formula; space group; system; theory; remark; calculated band gap [eV]; observed
WSeS; P-6m2; -0.75% uniaxial strain along [11-20]; PBE+D3(BJ); -; 0.57; WSeS (P3m1): optical gap 1.84 eV (film, 1 layer, photoluminescence band centre)
YAl₅N₆; No. 164; under an applied pressure of 8 GPa; SCAN; -; 0.44; -
WSeTe; -; 2D sheet, biaxial strain ε∥ = -0.5%; HSE06; -; 1.92; -
GeIn₂Sb₂Te₇; No. 156; lattice fixed to that of GeBi₂Sb₂Te₇; rev-vdW-DF2; doubtful: the gap is so narrow that the bands may be crossed or inverted; 0.06; -
ZrSnS3Se; P3m1; -; PBE+D3(BJ); -; 0.00; -
Hf₃ZrO₈; No. 25; -; SCAN; -; 4.92; -
TiF₂Cl₂; No. 65; (010) plane strained biaxially by +1%; r2SCAN; -; 1.55; -
hafnium germanate; No. 65; applied [001]–[100] shear of +1.8%; BLYP; -; 1.36; -
WMoS₂Se₂; No. 156; uniaxial strain ∥ [112̄0]: +2%, transverse dimensions constant; LDA; -; 0.65; WMoS2Se2 (alloy, P63/mmc): optical gap 1.74 eV (nanostructure, UV-Vis absorbance)
ZrTi₃O₈; No. 10; -; WC; -; 1.96; -
BaPbSr2Hf4O12; I4/mmm; +1% biaxial strain in the (001) plane, other dimensions held; PBE0@PBE; -; 5.72; -
ZrO2; Pca21; -; LDA; -; 3.73; ZrO2 (phase not stated): band gap 5.8 eV (gate oxide)